Calculated properties

With DFT (PBEsol), we obtain for Ba2LaSbO6 [Fm-3m] (remark: without LO-TO splitting) a highest Γ-point phonon frequency of 736 cm⁻¹.

Calculations on SSeSn$_{3}$Te$_{3}$Zn$_{2}$ [Cm] with PET-MAD-S 1.6 (machine-learned potential) yield a lowest optical-branch frequency at the BZ center (negative for an imaginary mode) of 27.57 cm⁻¹.

With HSE06 hybrid DFT, we obtain for Al$_{2}$BiLaO$_{6}$ [Imm2] (uniaxial strain ∥ [100]: -1.5%) a calculated E$_{gap}$ of 4.8 eV.

Calculations on KBaTi2O6 [Fm-3m] with r2SCAN meta-GGA yield a spin polarization near the Fermi level of -92.62 % and a largest on-site spin moment of 0.191 Bohr magnetons.

Calculations on PoTeSe4 [C2] with PET-MAD-S 1.6+D3(BJ) (machine-learned potential) yield a bulk modulus K of 20 GPa.

Calculations on Al$_{4}$NP$_{3}$ [Amm2] with r2SCAN meta-GGA yield a maximum first-shell Al–neighbour separation r$_{max}$ of 2.279 Å.

Calculations on Y3AsTe2 [P-3m1] (+0.75% biaxial strain in the (0001) plane) with r2SCAN meta-GGA yield an atomic volume of 28 Å^3/atom.

With HSE06 hybrid DFT, we obtain for B$_{6}$Nb$_{2}$Ti [R-3m] a density of states N(E) averaged over approximately E$_{F}$ ± 0.2 eV of 0.208 states/eV per atom, a G$_{VRH}$ of 255.4 GPa, a Hill-averaged Young's modulus of 596.4 GPa, an elastic stiffness c11 of 673.5 GPa, an elastic stiffness c12 of 101.5 GPa and an elastic stiffness c13 of 161.8 GPa.

With HLE17, we obtain for AlGa$_{2}$PSb$_{2}$ [I-4m2] a calculated E$_{gap}$ of 0.7 eV.

Calculations on ruarsite (AsRuS) with mTASK yield a calculated direct gap E$_{g}$,dir of 1.475 eV.

Calculations on 1T-TaS2 [P-3m1] (-1.2% biaxial strain in the (0001) plane) with r2SCAN+D3(BJ) yield an atomic volume of 19 Å^3/atom. Experimentally, unstrained TaS2 (Fmm2) has a volume of 35.06 Å³/atom (diffraction).

Calculations on AuCuHgS$_{4}$Si [I-4] with r2SCAN meta-GGA yield a ΔH$_{f}$ of -0.4 eV per atom.